DFT results

mBJ run on rhombohedral gallium fluoride finished: calculated band gap E_g = 8.75 eV; vs expt.: band gap = 9.6 eV (rhombohedral)
WC run on cubic PuAl3, +3% equibiaxial strain in (001) finished: N(E) within ~0.4 eV of E_F = 1.114 states/eV per atom, largest on-site spin moment = 4.971 μ_B
r²SCAN run on Rb2FeF5 [P4/mmm], -1.5% [001] uniaxial strain finished: cell volume per atom = 18.8 A^3/atom; vs expt.: unstrained Rb2FeF5 (Pnma): volume = 16.48 Å³/atom (diffraction)
HSE run on RuCo6Ag3 [P3m1], +1.2% uniaxial strain along [1-100] finished: N(E) within ~0.2 eV of E_F = 0.322 states/eV per atom, spin polarisation in the vicinity of the Fermi level = -26.51 %, largest on-site spin moment = 2.354 μ_B
GGA-PBEsol run on LaCuSO [R3m] finished: cell volume per atom = 22.0 A^3/atom; vs expt.: LaCuSO (P4/nmm): volume = 17.00 Å³/atom (diffraction)
SevenNet-l3i5 (machine-learned potential) run on MgCu5S5Se [P3m1] finished: cell volume per atom = 18.8 A^3/atom
r²SCAN-L run on Pd5Si2 [C2/c], at 4 GPa finished: N(E) within ~0.4 eV of E_F = 0.318 states/eV per atom
GGA-PBEsol run on Ba2As2O7 [C2/m] finished: average electron effective mass = 0.54 m_e
r²SCAN run on Co5Si6 [Immm] finished: cell volume per atom = 11.0 A^3/atom
GGA-PBEsol run on Au7Al [I4/mmm] finished: N(E) within ~0.2 eV of E_F = 0.284 states/eV per atom
GGA-PBEsol run on NpAlGa [P6/mmm], P6/mmm ordering, 40% unlike pairs finished: N(E) within ~0.4 eV of E_F = 1.564 states/eV per atom, spin polarisation in the vicinity of the Fermi level = 39.49 %, largest on-site spin moment = 3.084 μ_B, total energy with respect to the P6/mmm configuration with 20% unlike-atom pairs = 0.278 meV/atom
HSE run on MgCd2Zn3S6 [P3m1], P3m1 ordering, 21% unlike pairs finished: ΔH_f = -0.95 eV/atom
N12 run on Cu2TiS3 [Cc] (remark: doubtful: it includes the strain energy of another functional's geometry) finished: ΔH_f = -0.66 eV/atom
HSE06+BSE run on RbCdCl2Br [P4/mmm], -1% [001] uniaxial strain finished: 589 nm refractive index with excitonic contributions included = 2.021
HSE run on Ag3CuSe2 [R32] (remark: doubtful: it includes the strain energy of another functional's geometry) finished: ΔH_f = -0.18 eV/atom
HSE run on SrCa4MgSe6 [C2/m] finished: ΔH_f = -2.06 eV/atom
GGA-PBEsol run on TaNbCo2Si4 [P-4m2] (remark: without LO-TO splitting) finished: highest optical phonon frequency at Γ = 419 cm⁻¹
SG4 run on CuMo8 [I4/mmm], fixed TiMo8 cell finished: N(E) within ~0.2 eV of E_F = 0.791 states/eV per atom
r²SCAN run on Ti2AlN MAX phase, +1.6% strain along [0001], no Poisson relaxation finished: N(E) within ~0.2 eV of E_F = 0.461 states/eV per atom, energy difference ΔE with respect to the unstrained lattice = 3.083 meV/atom, applied uniaxial stress (σ > 0 for tension) = 4.747 GPa
GGA-PBEsol run on V6CrGe [R-3] finished: N(E) within ~0.4 eV of E_F = 0.952 states/eV per atom
r²SCAN+rVV10 run on Cr3MnSe8 [R-3m], -4.5% equibiaxial strain in (0001) finished: N(E) within ~0.4 eV of E_F = 0.423 states/eV per atom, spin polarisation in the vicinity of the Fermi level = 62.83 %, largest on-site spin moment = 3.208 μ_B, energy difference ΔE with respect to the unstrained lattice = 29.91 meV/atom, mean in-plane stress σ_∥ (positive = tensile) = -5.008 GPa
LDA run on Y6FeAs2 [P-62m] finished: N(E) within ~0.2 eV of E_F = 1.096 states/eV per atom, Hill-averaged shear modulus G_H = 36.74 GPa, Young's modulus (Voigt–Reuss–Hill average) = 94.74 GPa, elastic tensor component C11 = 119.0 GPa, elastic tensor component C12 = 62.72 GPa, elastic tensor component C13 = 50.87 GPa
MS1 run on La6MoO12 [R-3] finished: hole effective mass m_h* harmonically averaged over directions = 2.886 m_e
LDA run on NbAg [P4/nmm] (remark: doubtful: it includes the strain energy of another functional's geometry) finished: ΔH_f = 0.25 eV/atom
SG4 run on Na2AuCuSe2 [C2/m] finished: cell volume per atom = 25.2 A^3/atom
mBEEF run on Hf5RhRu4 [P4/mmm], -1% equibiaxial strain in (001) (remark: doubtful) finished: N(E) within ~0.2 eV of E_F = 0.360 states/eV per atom
rVV10 run on Ge6H22N2O6P2 [P21/c] (remark: doubtful) finished: hole effective mass m_h* harmonically averaged over directions = 5.476 m_e
r²SCAN+rVV10 run on Ti3VTe6 [R-3] finished: N(E) within ~0.2 eV of E_F = 0.460 states/eV per atom, spin polarisation in the vicinity of the Fermi level = 65.32 %, largest on-site spin moment = 2.513 μ_B
GGA-PBEsol run on Ca2Ni6Cu3Ag [Imm2], +1.5% [001] uniaxial strain finished: N(E) within ~0.4 eV of E_F = 1.010 states/eV per atom, energy difference ΔE with respect to the unstrained lattice = 1.411 meV/atom, applied uniaxial stress (σ > 0 for tension) = 2.143 GPa
GGA-PBEsol run on ZrTa3Sn2 [Fmm2] finished: ΔH_f = 0.05 eV/atom
GGA-PBEsol run on Sn2VTe4 [P-1] finished: ΔH_f = -0.19 eV/atom
PET-OMat-S (machine-learned potential) run on InSnBi [Cm] finished: compression modulus = 23 GPa